Simulation summary

Calculations on trigonal ordered WS0.5Se1.5 [P-3m1, #164] (P-3m1 atomic arrangement with 20% mixed pairs) with rev-vdW-DF2 yield a relative energy vs. P3m1 ordering of 1.028 meV atom⁻¹.
Calculations on tetrataenite (NiFe) (under 3 GPa pressure) with PET-OMat-S (machine-learned potential) yield a softest optical mode frequency at q = 0 (negative if unstable) of 210.2 cm^-1.
Calculations on trigonal YSc2N3 [P-3m1, #164] with PET-OMAD-S (machine-learned potential) yield a compression modulus of 187 GPa.
Calculations on tetragonal GeSb2Te4 [I-4m2, #119] with r2SCAN+rVV10 yield a mean atomic volume of 31 Å3/atom.
Calculations on hexagonal CdSe with PBE yield a ΔH_f of -0.6 eV per atom. In the lab, it shows a formation enthalpy of -136.4 kJ/mol (α, 298.15 K, emf).
Calculations on YGa6 [Pm-3m] with r2SCAN yield a ΔH_f of 0.4 eV per atom.
With PBE, we obtain for orthorhombic ScSn2NbO6 [Amm2, #38] a conduction-band effective mass of 0.42 m₀.
With LDA, we obtain for trigonal IrTe2 a ΔH_f of -0.2 eV per atom.
Calculations on layered perovskite Li2SrTa2O7 [I4/mmm, #139] (ε_[001] = -1.5%, uniaxial) with PBE yield a cell parameter a of 3.987 Å, a unit cell dimension c of 18.21 Å, a calculated density of 6.601 g/cm^3, a mean nearest-neighbour distance of 2.048 Å, a shortest O nearest-neighbour distance of 1.889 Å and a maximum first-shell bond length around oxygen of 2.102 Å. Measurements on unstrained Li2SrTa2O7 (I4/mmm) find a = 3.95, c = 18.2 Å (diffraction).
Calculations on rhombohedral ordered LiTa0.5Nb0.5O3 [R3, #146] with PBEsol yield a reciprocal of the direction-averaged inverse hole effective mass of 1.758 m₀.
Calculations on w-BN [P63mc] (-3% uniaxial strain along [0001]) with non-SCC DFTB (tight binding) yield a conduction-band effective mass of 0.67 m₀.
With BLYP, we obtain for δ1-MoN (remark: without LO-TO splitting) a highest optical phonon frequency at Γ of 447 cm^-1.
With r2SCAN, we obtain for hexagonal TiHfSi [P6_3/mmc, #194] (remark: doubtful) an average DOS within approximately ±0.2 eV of the Fermi level of 0.292 states/eV per atom.
With MACE-MPA-0 (machine-learned potential), we obtain for Li2CoSnS4 [Fmm2] a compression modulus of 38 GPa.
Calculations on Sr2HfSnO6 [I4/m] with MACE-MPA-0 (machine-learned potential) yield a mean atomic volume of 14 Å3/atom.
With PBEsol, we obtain for orthorhombic ordered GaP0.125As0.75Sb0.125 [Pmm2, #25] a reciprocal of the direction-averaged inverse hole effective mass of 0.062 m₀.